AM05 gives the (11-20) surface of NaBiTe2 [R-3m] (6.8 Å film) an ionization potential of 4.44 eV.
DFT (LDA) gives a sheet of B6C3Se2S (remark: doubtful) an ionization potential of 4.87 eV.
DFT (PBEsol) gives an In2GaP3(1 0 0) slab [I-4m2, no. 119] (8.1-Å-thick slab) an ionization potential of 5.19 eV.
DFT (PBE) gives an ordered AlP0.2As0.8(1 0 0) slab [I-4, no. 82] (17.8-Å-thick slab) an ionization potential of 4.80 eV.
rev-vdW-DF2 gives a two-dimensional crystal of CrPS4 [C2/m, no. 12] (1-layer slab) an ionization potential of 5.86 eV.
hybrid DFT (HSE06) gives a Ga2AlAsSb2(0 1 0) slab [Imm2, no. 44] (6.4-Å-thick slab) an ionization potential of 5.12 eV.
PW91 gives the (100) surface of Mg4CdS5 [I-4m2] (6.0 Å film) an ionization potential of 5.77 eV.
DFT (PBEsol) gives a BiPO4(0 0 1) slab [Cmcm, no. 63] (14.4-Å-thick slab) an ionization potential of 7.27 eV.
DFT (r2SCAN) gives a sheet of InS [P63/mmc] (1 layer) an ionization potential of 6.70 eV.
DFT (r2SCAN) gives an Al3PAsSb(0 1 0) slab [Cm, no. 8] (6.1-Å-thick slab) an ionization potential of 5.51 eV.
Experiment gives BiI3 (R-3) an ionisation energy of 6 eV (film, ultraviolet photoelectron spectroscopy). r²SCAN+rVV10 gives a sheet of rhombohedral BiI3 [R-3] (1 layer) an ionization potential of 6.74 eV.
DFT (PBEsol) predicts that an Al6P3As2Sb(1 0 0) slab [C2, no. 5] (6.0-Å-thick slab) has an ionization potential of 5.23 eV.